Simulation summary

| Crystal | Symmetry | System | Functional | Volume per atom [A^3/atom] | measured |
|---|---|---|---|---|---|
| tetragonal YSi$_2$ | - | - | DFT-PBEsol | 18.7 | YSi2 (P6/mmm): volume 17.53 Å³/atom (diffraction) |
| In7PN4Sb2 | R3m | - | SevenNet-l3i5 (machine-learned potential) | 21.6 | - |
| Ba$_4$Mg$_3$Zn | P4/mmm | +1.2% biaxial strain parallel to (001) | r2SCAN+SOC | 40.1 | - |
| Ba$_5$LiZn$_4$ | P4/mmm | - | WC | 31.2 | - |
| Sc$_2$C | P-3m1 | -0.75% biaxial strain parallel to (0001) | rVV10 | 17.8 | - |
| Mg$_2$OS | I-42d | - | PET-MAD-S 1.6 (machine-learned potential) | 16.3 | - |
| CdGeTeO$_6$ | P-31m | - | MACE-MPA-0 (machine-learned potential) | 13.6 | - |
| Cu2CdSiTe4 | Ama2 | - | DFT-PBEsol | 27.4 | - |
| In$_5$AlP$_6$ | Pm | - | PET-MAD-S 1.6 (machine-learned potential) | 24.8 | - |
| Rh3Ni3Ru2Al8 | P4/mmm | P4/mmm order with 50% unlike pairs | DFT-PBEsol | 12.7 | - |
| InSb$_4$Te$_7$ | P-3m1 | -0.8% biaxial strain parallel to (0001) | r2SCAN+D3(BJ) | 31.8 | - |
| In$_5$AlP$_5$Sb | Pmm2 | - | GFN1-xTB (tight binding) | 26.5 | - |